Calculated properties

Calculations on RaBaSi (space group Pnma) with r2SCAN yield a density ρ of 5.36 g/cm^3 and an energy of cohesion of 3.10 eV per atom.
With r2SCAN+U, we obtain for CoTiTa2O8 (space group #12) a magnetization M of 0.0 μ_B/atom.
Calculations on a (11-21) slab of YIn11N12 (space group #156) with r2SCAN+rVV10 yield a specific surface energy of 1.7 J/m^2.
With r2SCAN+U, we obtain for MgNb2O4 (space group #58) a magnetization M of 0.0 μ_B/atom.
Calculations on Ca2GeS4 (space group #62) with r2SCAN+rVV10 yield a V/N of 25 Å^3/atom.
With HSE06, we obtain for La2NiRuO6 (space group P21/c) a theoretical band-gap energy of 1.6 eV.
With AMSET without the carriers' screening of phonons (r2SCAN's bands fitted to HSE06's, with spin-orbit coupling), we obtain for sulvanite-type Cu3VTe4 (temperature: 600, bands: hse06, carriers: electrons, doping: 19) an AMSET-predicted Seebeck coefficient α at 600 K for 10¹⁹ cm⁻³ electron doping of -530 μV/K, a (S²σ)_max (n-type, T = 600 K, AMSET) of 47.0 μW/(cm K²), a (S²σ)_max along the best-performing axis (n-type, T = 600 K, AMSET) of 47.0 μW/(cm K²), a thermoelectric power factor (PF) anisotropy ratio, best/worst axis, with electron doping optimised for the best axis (AMSET, T = 600 K) of 1.0 and a zT_max (n-type, 600 K, assumed κ_lat) of 1.44.
Calculations on Co4Al2O9 (space group #165) with G₀W₀@r2SCAN yield a theoretical lowest direct G₀W₀ quasiparticle gap including SOC of 2.41 eV and a theoretical energy difference between the lowest direct and fundamental quasiparticle gaps (G₀W₀ including spin–orbit coupling) of 0.01 eV.
With r2SCAN, we obtain for BaLaO2 (space group I41/amd) a density ρ of 6.77 g/cm^3, an E_hull (compound itself excluded from the hull) of 137 meV/atom, an energy of cohesion of 5.78 eV per atom and a density of states at the Fermi level of 0.32 per eV per atom.
Calculations on Co4Cr2O9 (space group #165) (temperature: 300) with HSE06 (remark: without scattering by spins) yield a HSE06 BTE lattice thermal conductivity κL in the best-conducting direction at 300 K of 63.67 W m-1 K-1, an orientation-averaged phonon thermal conductivity at 300 K excluding phonon-isotope scattering (BTE with the HSE06 hybrid functional) of 63.63 W m-1 K-1, a lattice thermal conductivity along the a axis at 300 K from the Boltzmann transport equation with HSE06 of 61.62 W m-1 K-1, a HSE06 phonon thermal conductivity in the b direction at 300 K from Boltzmann transport theory of 61.62 W m-1 K-1 and a lattice thermal cond. κ_latt ∥ c (T = 300 K, HSE06, Boltzmann eq.) of 63.67 W m-1 K-1.
Calculations on Ni20Cd9 (space group #150) with r2SCAN yield a ΔHf of 0.1 eV per atom.
Calculations on rock-salt ScS with isotropic Eliashberg theory in r2SCAN yield a superconducting Tc within the isotropic approximation to Eliashberg theory of 8.5 K. When it is measured, the superconducting temperature is 4.8 K (by specific heat, on a polycrystal).
Calculations on HfTaNbON4 (space group #36) with r2SCAN yield a V/N of 13 Å^3/atom.
Calculations on TlAl3Te5 (space group #4) with r2SCAN yield an aa component of the lattice thermal conductivity tensor at 300 K (BTE with r2SCAN force constants) of 0.38 W m-1 K-1, a κph(300 K) parallel to b from the Peierls–Boltzmann equation at the r²SCAN level of 0.49 W m-1 K-1, a lattice thermal conductivity along [001] at 300 K obtained by solving the BTE with r2SCAN force constants of 0.21 W m-1 K-1, a phonon mean free path at 50% cumulative lattice thermal conductivity at 300 K (BTE, r2SCAN) of 2.5 nm, a Tr(κL)/3 of the isotopically pure material at 300 K (BTE, r2SCAN functional) of 0.36 W m-1 K-1 and a τ_4ph⁻¹/τ_tot⁻¹ for heat-carrying modes (r2SCAN-BTE, T = 300 K) of 26.1 %.
With HSE06, we obtain for PbBi4Ta2O11Te (space group #46) a theoretical direct band gap of 1.95 eV.
Calculations on AgPd2Al5O8(OH)2 (space group #10) with r2SCAN, from the optical spectrum yield a ħω_p (Drude) of 2.28 eV.
Calculations on Mg4NiO5 (space group #166) (temperature: 300) with Boltzmann equation in r2SCAN+U (remark: without scattering by spins) yield a mean phonon thermal conductivity κph at 300 K calculated using r2SCAN with a Hubbard U correction of 24.1 W m-1 K-1, a κ_lat along the lowest-conductivity axis (T = 300 K, BTE, r²SCAN+U) of 15.58 W m-1 K-1 and a ratio of maximum to minimum directional lattice thermal conductivity at 300 K from the Boltzmann transport equation with r2SCAN+U of 1.82.
With PBEsol, we obtain for ScHfC2 (space group #166) a magnetization M of 0.0 μ_B/atom.
With r2SCAN, we obtain for wurtzite BAs (space group P63mc) (temperature: 300, carriers: holes, doping: 19) a ħω_po of 86 meV and a P-wave modulus M as provided to AMSET of 326 GPa.
With r2SCAN with the gap of HSE06, with independent particles, we obtain for La8Ge10Si8O13 (space group P-3m1) a thin-film extinction coefficient (k) at λ = 365 nm of 1.31 and a refractive index n of the film at 365 nm of 3.60.
With r2SCAN+rVV10, we obtain for a (010) slab of Cs6AuCd (space group #38) a specific surface energy of 0.1 J/m^2.
Calculations on Li4B3C5 (space group #187) with r2SCAN yield a ħω_p (r²SCAN) of 2.47 eV, a r2SCAN square-wire resistivity ρ (w = 8 nm, T = 300 K) of 40.9 μΩ·cm, an electrical resistivity due to phonon scattering at 77 K, calculated with Ziman's formula and the r2SCAN functional of 0.31 μΩ·cm, a τ_Drude (300 K, r2SCAN) of 56.6 fs, a temperature coefficient of the phonon-limited resistivity at 300 K of 0.698 % per K and a r2SCAN electrical resistivity anisotropy ratio (max/min) of 5.30.
With r2SCAN, we obtain for Sr2SiO4 (space group #62) a bulk elastic modulus of 82 GPa.
Calculations on a (100) slab of TiRuO4 (space group #65) with r2SCAN yield a specific surface energy of 0.9 J/m^2.